derived from G0W0@r2SCAN run on Cs₄BeSb₂ (space group R3̄m) finished: calculated absolute difference between the G0W0 band gap and 1.7 eV = 0.52 eV
DFT (PBEsol) run on SrZn2O3 (space group Cmc21) finished: formation enthalpy = -1.91 eV atom⁻¹
r2SCAN meta-GGA run on Y₆MoO₁₂ (space group R3̄) finished: formation enthalpy = -3.56 eV atom⁻¹
isotropic Eliashberg theory in PBEsol run on LiMgAgHg (space group F4̄3m) finished: isotropic Eliashberg Tc = 0.2 K
HSE06 hybrid DFT run on Rb₂ScInO₄ (space group P3̄m1) finished: calculated direct band gap = 4.21 eV
r2SCAN meta-GGA run on anhydrite (CaSO₄) finished: static εr = 6.6 [expt.: static permittivity 5.6]
r2SCAN meta-GGA run on Tl₃PO₄ (space group P6₃) finished: ε∞ (r2SCAN) = 4.68
r2SCAN+rVV10 run on CaAlSnH (space group P3m1) finished: electron effective mass = 0.29 m0
r2SCAN meta-GGA run on Tm₃ScNi₈Sn₄ (space group P6̄m2) finished: ρ = 9.34 g cm⁻³, energy above the convex hull of competing phases = 7 meV per atom, Fermi-level density of states = 0.55 per eV per atom
HSE06 hybrid DFT run on NbSbO4 (space group Pnna) finished: calculated direct band gap = 3.74 eV [expt.: NbSbO4 (Pna21): band gap 3.1 eV (powder, diffuse reflectance)]
DFT (PBEsol) run on YRh₂Zn₃ (space group Pma2) finished: frequency of the softest optical mode at the Brillouin-zone center = 41 cm^-1, maximum zone-center phonon frequency without the nonanalytic correction = 282 cm^-1, frequency ω for in-phase motion of yttrium and its periodic copies = 111 cm^-1
r2SCAN+rVV10 run on Bi2O3 (space group P-3m1) finished: formation enthalpy = -1.26 eV atom⁻¹ [expt.: Bi2O3 (P21/c): formation enthalpy -577 kJ/mol (298 K)]
r2SCAN meta-GGA run on SrCa2CdO4 (space group Cmmm) finished: calculated electronic band gap = 3.16 eV
PBEsol, at 300 K with vibrations run on Dy₂Cu₂As (space group P6₃/mmc) finished: PBEsol volume at 300 K including vibrational effects = 20.26 A^3/atom
DFT (PBE) run on LiPdBeAl (space group F4̄3m) finished: formation enthalpy = -0.44 eV atom⁻¹
the learned potential PET-MAD, at its own relaxed structure and not DFT's run on TiNb₂B₄C (space group R3̄m) finished: volume V after geometry optimisation with a machine-learned force field = 9.53 A^3/atom, MLIP formation energy (MLIP-relaxed structures) = -0.894 eV atom⁻¹, MLIP energy above competing phases (MLIP-relaxed structures) = -5 meV per atom
r2SCAN meta-GGA run on LiSbP2Se6 (space group P-31c) finished: static εr = 20.2
HSE06+D3 run on wurtzite GeSi finished: high-frequency dielectric constant ε∞ = 11.84, frequency of the softest optical mode at the Brillouin-zone center = 73 cm^-1, highest phonon frequency at Γ with the non-analytical term correction = 432 cm^-1
r2SCAN+rVV10 run on Sr2GaGeN (space group P21/m) finished: formation enthalpy = -0.84 eV atom⁻¹
r2SCAN meta-GGA run on RhSbAs (space group P2₁/c) finished: high-frequency dielectric constant ε∞ = 25.95, frequency of the softest optical mode at the Brillouin-zone center = 86 cm^-1, highest phonon frequency = 282 cm^-1
r2SCAN meta-GGA run on Li₂CaGeO₄ (space group I4̄2m) finished: high-frequency dielectric constant ε∞ = 3.12, frequency of the softest optical mode at the Brillouin-zone center = 185 cm^-1, highest phonon frequency at Γ with the non-analytical term correction = 819 cm^-1, mean polar phonon frequency = 254 cm^-1
r2SCAN+rVV10 run on BaAuSi (space group P6₃/mmc) finished: ρ = 7.50 g cm⁻³, energy above the convex hull of competing phases = 51 meV per atom, cohesive energy (E_coh) = 4.27 eV atom⁻¹, Fermi-level density of states = 0.68 per eV per atom
r2SCAN meta-GGA run on Rb₂MgH₂F₂ (space group I4/mmm) finished: formation enthalpy = -1.82 eV atom⁻¹
DFT (PBEsol) run on LiNiAl₅ (space group P4/mmm) finished: electron-phonon-coupling-weighted log-average phonon energy = 21.7 meV, product λ⟨ω²⟩ of EPC constant and mean square phonon frequency = 267 meV²